Calculated properties

## Rb2OsO2F4 (C2/m), +1.5% shear strain between [010] and [100]
r2SCAN-L results
calculated direct gap Eg,dir: 1.431 eV

## Pb3SnSe2Te2 (R3m)
PBEsol results
C33: 70.66 GPa
C44: 47.48 GPa
Poisson's ratio (Voigt–Reuss–Hill average): 0.253
vL (polycrystal): 3.339 km/s
transverse acoustic velocity vT in polycrystalline form: 1.920 km/s
θD^el: 203.7 K

## YNiSiN (P4/nmm)
r2SCAN results
density ρ: 5.817 g/cc
mean nearest-neighbor separation: 2.012 Å
cell parameter a: 3.634 Å
lattice constant c: 8.201 Å
average of the 5 shortest interatomic distances from the Y site: 2.523 Å

## rutile RuO2
r2SCAN results
intrinsic resistivity at 300 K: 31.9 μΩ-cm
experiment: resistivity 36.1 μΩ cm (single crystal, 300 K)

## C54 TiSi2 (Fddd)
r2SCAN results
cell parameter a: 4.776 Å
b-axis length: 8.217 Å
lattice constant c: 8.533 Å
density ρ: 4.127 g/cc
mean nearest-neighbor separation: 2.530 Å
shortest Ti–neighbor distance in the first coordination shell: 2.549 Å
experiment: a = 4.8, b = 8.268, c = 8.552 Å (diffraction, on the paper's own axes), density 4.12 g/cm³ (C54, calculated from lattice constants, X-ray)

## AgAl2O3Br (Cm)
SevenNet-0 (machine-learned potential) results
mean atomic volume: 15.6 Å^3/atom

## cubic antiperovskite Ca3GeO (Pm-3m), at 4 GPa
SOGGA11 results
remark: without LO-TO splitting
top zone-centre optical mode: 344 cm^-1

## HfPtPd2 (P4/mmm)
r2SCAN results
formation enthalpy: -1.01 eV atom⁻¹

## ordered Ag2AuTa0.5Nb0.5Se2S2 (Pmm2)
HSE06 results
calculated energy band gap: 2.10 eV

## BiPO4 (Cmcm)
LDA results
mean atomic volume: 12.9 Å^3/atom
experiment: BiPO4 (P21/m): volume 13.44 Å³/atom (diffraction)

## CsLiCdS2 (P3m1)
r2SCAN results
directionally averaged hole effective mass (harmonic mean): 0.816 m₀

## ordered MgS0.5Se0.25Te0.25 (Cm)
r2SCAN results
electron effective mass: 0.31 m₀

## Y6NbO12 (R-3)
PBEsol results
mean atomic volume: 13.3 Å^3/atom

## BaAu2GeTe4 (I222)
HSE06 results
electron effective mass: 0.33 m₀

## Ge2PN3 (P21)
optB88-vdW results
remark: doubtful: it relaxed to a cell whose proportions differ from the given one's by over 8%
mean atomic volume: 12.5 Å^3/atom

## TiRhCu2Al8 (P422)
PBEsol+SOC results
density of states N(E) averaged over approximately EF ± 0.4 eV: 0.467 states/eV per atom